compound  space group  system  functional  remark  result  expt.
Li8Ag  I4/mmm  -  r2SCAN-L  -  volume per atom 17.8 Å³ per atom  -
Pb2Hg3SSe4  R3m  -  DFT-PBEsol  -  enthalpy of formation -0.30 eV per atom  -
MnFe3Ga4  P4/mmm, no. 123  -  DFT-PBEsol  -  enthalpy of formation -0.14 eV per atom  -
YBrClI  P-1  +0.5% uniaxial strain along [010]  HSE06+D3(BJ)  -  computed E_gap 3.60 eV  -
HfFeSi  P4/nmm, no. 129  -  DFT-HSE06  -  enthalpy of formation -0.36 eV per atom  -
Mg3Nb2O8  C2/m, no. 12  -  r2SCAN-L  doubtful: it includes the strain energy of another functional's geometry  enthalpy of formation -2.90 eV per atom  -
Cu8Ge  I4/mmm  at 10 GPa  DFT-r2SCAN  -  volume per atom 11.2 Å³ per atom  -
Ga4NPAs2  P-4m2, no. 115  -  DFT-PBEsol  -  elastic constant C44 61.60 GPa; isotropic Poisson ratio (VRH) 0.264; empirical Vickers hardness estimate 7.461 GPa; longitudinal sound speed in the polycrystalline material 5.425 km s⁻¹; speed of sound (shear waves, polycrystal) 3.071 km s⁻¹; Debye temperature from elastic constants 382.6 K  -
Fe2PtPd3Ni2  Pmmm, no. 47  -  DFT-PBEsol  -  mean density of states in a window of roughly ±0.2 eV centred on EF 0.887 states/eV per atom; DOS spin polarization near EF -63.37 %; largest on-site spin moment 3.118 Bohr magnetons  -
MnCu3Te4  P-42m  on the lattice of MnFe3Te4  DFT (LDA)  -  mean density of states in a window of roughly ±0.2 eV centred on EF 0.428 states/eV per atom; DOS spin polarization near EF 36.83 %; largest on-site spin moment 2.629 Bohr magnetons; magneto-crystalline anisotropy energy per atom (positive values indicate an easy axis) 0.012 meV atom⁻¹; magnetocrystalline anisotropy constant K (K > 0 for an easy axis) 0.095 MJ/m³; orbital magnetic moment of the most magnetic element 0.110 Bohr magnetons  -
zirconium diselenide  R3m, no. 160  with the lattice vectors of MoSe2  HSE06+D3(BJ)  -  computed E_gap 0.00 eV  unstrained ZrSe2 (phase not stated): band gap = 1.2 eV (single crystal, 298 K, indirect, E perpendicular to c, optical transmission)
NaNbF3  Imma, no. 74  -  DFT-r2SCAN  doubtful: the cells may be in different spin or electronic states, so their differences needn't come from the stated change  volume per atom 12.5 Å³ per atom  -
ordered Ta0.5Nb0.5N  P-3m1, no. 164  -0.75% equibiaxial strain in (11-20)  MS-B86bl  -  mean density of states in a window of roughly ±0.2 eV centred on EF 0.257 states/eV per atom; average Fermi velocity 4.528 10⁵ m/s; strain energy 2.594 meV atom⁻¹; average in-plane stress (tensile positive) -4.647 GPa  -
Ga3NP2  P3m1, no. 156  -  PET-OMat-S (machine-learned potential)  -  enthalpy of formation -0.24 eV per atom  -
L21-TiNi2Al  -  -  DFT-HSE06  -  volume per atom 12.5 Å³ per atom  -
La2Ni17  R-3m  -  DFT-HSE06  doubtful: it includes the strain energy of another functional's geometry  enthalpy of formation -0.16 eV per atom  -
N  C2221  -  HSE06+D3  -  lattice constant b 6.232 Å; density 1.098 g/cc; nearest-neighbor distance averaged over all atoms 1.102 Å; minimum distance from N to its nearest neighbors 1.102 Å; longest center-to-vertex distance in the N coordination polyhedron 1.102 Å  N2 (solid): density = 1.0265 g/cm³
MgGaB4  P6/mmm, no. 191  -  r2SCAN+D3(BJ)  doubtful: it includes the strain energy of another functional's geometry  enthalpy of formation 0.06 eV per atom  -
Mn5B2Ga  I4/mcm, no. 140  with the lattice vectors of Mn5B2Si  DFT-PBEsol  -  mean density of states in a window of roughly ±0.4 eV centred on EF 0.856 states/eV per atom; DOS spin polarization near EF 14.74 %; largest on-site spin moment 1.279 Bohr magnetons  -
NiSi2  Fm-3m  -  DFT-PBEsol  -  compression modulus 158 GPa  -
CuNb2O6  P42/mnm  -  DFT-r2SCAN  -  volume per atom 11.4 Å³ per atom  CuNb2O6 (Pbcn): volume = 11.26 Å³/atom (diffraction)
manganese(II) fluoride  I4/mmm, no. 139  -  DFT-HSE06  -  computed E_gap 5.30 eV  MnF2 (rutile, P42/mnm): band gap = 9.0 eV
YNi3B2  P6/mmm  on the lattice of YRh3B2  v2-sregTM  -  mean density of states in a window of roughly ±0.2 eV centred on EF 0.694 states/eV per atom; largest on-site spin moment 0.000 Bohr magnetons  -
Ta2W3Co4  P-3m1, no. 164  with the lattice vectors of Ta2W3Mo4  DFT-HSE06  -  net spin moment 0.93 μB per atom  -
germanium carbide  P-6m2, no. 187  -  MS2  doubtful: it includes the strain energy of another functional's geometry  energy relative to the R3m phase 1181 meV atom⁻¹  -
Na2CdGeSe3Te  Cm, no. 8  with the lattice vectors of Ag2CdGeSe3Te  DFT-r2SCAN  -  nearest-neighbor distance averaged over all atoms 2.489 Å; ⟨d⟩ from the Na site to its 4 NNs 2.738 Å  -
AgCu2SbS4  I-42m  -  PET-MAD-S 1.6 (machine-learned potential)  without LO-TO splitting  highest-frequency Γ mode without LO–TO splitting 327 1/cm  -
AuAlO2  I-42d, no. 122  -  MACE-MPA-0 (machine-learned potential)  without LO-TO splitting  highest-frequency Γ mode without LO–TO splitting 785 1/cm  -
MoP2  Cmc21  -0.8% biaxial strain in the (001) plane  DFT-HSE06  -  volume per atom 14.2 Å³ per atom  -
Fe3Ir2PdNi6  Pmm2, no. 25  with the lattice vectors of Fe3Co2PdNi6  DFT-PBEsol  -  nearest-neighbor distance averaged over all atoms 2.459 Å; ⟨d⟩ from the Ir site to its 12 NNs 2.521 Å  -
TiCo4Ge3  I4/mmm, no. 139  -  AM05  -  enthalpy of formation -0.35 eV per atom  -
HfZrIr2Co2In2  P-4m2  -0.8% biaxial strain in the (001) plane  DFT-PBEsol  -  average in-plane stress (tensile positive) -1.641 GPa  -